At the WC level, SnSiGeC (R3m) shows an atomic volume of 18.8 Å3/atom. At the MACE-MPA-0 (machine-learned potential) level, SrAl$_2$ZrO$_6$ (Imm2) ((001) in-plane biaxial strain of +0.8%) shows an atomic volume of 10.8 Å3/atom. At the DFT-PBEsol level, EuGeSb$_2$ (P3m1) shows an atomic volume of 32.4 Å3/atom. According to DFT-r2SCAN, HfGeSi$_2$O$_8$ (P2) has an atomic volume of 10.2 Å3/atom. According to DFT-PBE, Mn$_{19}$Fe$_4$C$_6$ (Imm2) has an atomic volume of 9.7 Å3/atom. At the rVV10 level, Ge4SSe3 (Pm) (+1.2% uniaxial strain along [100]) shows an atomic volume of 24.5 Å3/atom. At the PET-MAD-S 1.6 (machine-learned potential) level, In$_2$AlPAs$_2$ (Cm) ([010] axis strained uniaxially by +0.8%) shows an atomic volume of 25.6 Å3/atom. According to DFT-PBEsol, Li$_9$P$_2$N (R$\bar{3}$m) ((10$\bar{1}$0) in-plane biaxial strain of +1.5%) has an atomic volume of 16.7 Å3/atom. Experimentally, unstrained Mg3P2 (Pn-3m) has a volume of 20.75 Å³/atom (diffraction). At the SevenNet-0 (machine-learned potential) level, Mg3P2 (Pn-3m) (-0.75% biaxial strain in the (111) plane) shows an atomic volume of 21.9 Å3/atom. According to DFT (LDA), ScInAlN$_3$ (C2/m) ((100) in-plane biaxial strain of -2.4%) has an atomic volume of 10.3 Å3/atom. Experiment gives Al2Cu (I4/mcm) at ambient pressure a volume of 14.96 Å³/atom (diffraction). According to PET-OMat-S (machine-learned potential), fluorite-type Al$_2$Cu (at 20 GPa) has an atomic volume of 13.8 Å3/atom. As measured, unstrained Y2Mn2O7 (Fd-3m) has a volume of 11.03 Å³/atom (diffraction). According to SevenNet-0 (machine-learned potential), pyrochlore Y$_2$Mn$_2$O$_7$ ((110) in-plane biaxial strain of +1%) has an atomic volume of 11.7 Å3/atom. Experiment gives ZrO2 (P21/c) a volume of 11.73 Å³/atom (298 K, diffraction). According to rigid-ion Morse (force field), monoclinic ZrO2 (P21/c) has an atomic volume of 11.8 Å3/atom. According to DFT-PBEsol, SrZn$_2$As$_2$ (P4/nmm) has an atomic volume of 20.7 Å3/atom. According to DFT (LDA), Li$_4$BaMgSi$_2$ (Pmm2) ((100) in-plane biaxial strain of -3.6%) has an atomic volume of 18.8 Å3/atom. At the DFT-r2SCAN level, antifluorite Mg2Ge (Fm-3m) shows an atomic volume of 21.4 Å3/atom.